DFT results

tetragonal BaSrTi2O6 [I4mm, no. 107], +2.4% (001) biaxial strain, out-of-plane dimension fixed by GLLB-SC -> theoretical min. direct gap 3.725 eV; vs experimental value: BaSrTi2O6 (alloy, Pm-3m): smallest direct gap = 3.96 eV (film, optical transmittance)
ZnSnO2, sheet by DFT (PBEsol) -> theoretical min. direct gap 3.301 eV